Simulation summary

Within PBE+D3, potassium triborate (P2₁/c) is found to have a theoretical band gap of 5.35 eV.

Within DFT (PBEsol), sanmartinite (zinc tungstate) is found to have an E_form of -1.99 eV atom⁻¹. When it is measured, the formation enthalpy is -1231 kJ/mol (298 K, Kubaschewski's thermochemical tables).

Within r²SCANh, triclinic thallium antimony sulfide is found to have an electronic contribution to the dielectric constant of 7.81. As measured, it has an electronic permittivity of 10.732 (300 K, refractive index dispersion).

Within r²SCAN+rVV10, antifluorite magnesium germanide is found to have a lattice parameter a of 6.352 Å. As measured, it has a = 6.378 Å.